DFT results

With SevenNet-l3i5 (machine-learned potential), we obtain for AuSbAs (space group P3m1) (remark: without LO-TO splitting) a highest-frequency Γ mode without LO–TO splitting of 132 1/cm.
With PET-OMat-S (machine-learned potential), we obtain for Fe2In3 intermetallic (space group P-3m1) a Voigt–Reuss–Hill shear modulus of 19.49 GPa, an E_Hill of 53.43 GPa, a second-order elastic constant C11 of 96.06 GPa, a second-order elastic constant C12 of 83.21 GPa, a second-order elastic constant C13 of 28.21 GPa and a second-order elastic constant C33 of 148.9 GPa.
With PBEsol, we obtain for dibismuth tritelluride (space group R-3c) (remark: without LO-TO splitting) a highest-frequency Γ mode without LO–TO splitting of 125 1/cm. As measured, Bi2Te3 (rhombohedral tetradymite-type, R-3m) has a highest zone-centre phonon of 138.7 cm⁻¹ (single crystal, 15 K, polarized Raman).
With PET-OMat-S (machine-learned potential), we obtain for InAlGa2P2Bi2 (space group Amm2) a formation energy from the elements of -0.07 eV atom⁻¹.
With PET-OMat-S (machine-learned potential), we obtain for TiSiC2 (space group R3m) a volume per atom of 11.9 A^3/atom.
Calculations on TiRuTe (titanium ruthenium telluride) (space group F-43m) with GLLB-SC yield a calculated smallest direct gap of 1.632 eV.
With GAM, we obtain for ScPtPdIn intermetallic (space group Imm2) a calculated E_g of 0.00 eV.
Calculations on molybdenum dinitride (space group P63/mmc) (ε_[1-100] = +0.8%, uniaxial) with PET-OMat-S (machine-learned potential) yield a volume per atom of 9.6 A^3/atom.
Calculations on BaRaCaWO6 (space group F-43m) with vdW-DF2 yield a lowest zone-center optical phonon frequency (negative if imaginary) of -47.36 1/cm.
With HSE06, we obtain for LaAlSi (lanthanum aluminum silicide) (space group P-6m2) (in the LaAlGe lattice) (remark: without LO-TO splitting) a highest-frequency Γ mode without LO–TO splitting of 401 1/cm. Measurements on unstrained LaAlSi (body-centered tetragonal, LaPtGe-type, I41md) find a highest zone-centre phonon of 422 cm⁻¹ (single crystal, 300 K, polarized Raman spectroscopy).
With BEEF-vdW, we obtain for KRbSe (space group F-43m) a lowest zone-center optical phonon frequency (negative if imaginary) of 92.59 1/cm.
With HISS+SOC, we obtain for IrCoGeSi (space group Pmn21) a calculated E_g of 0.00 eV.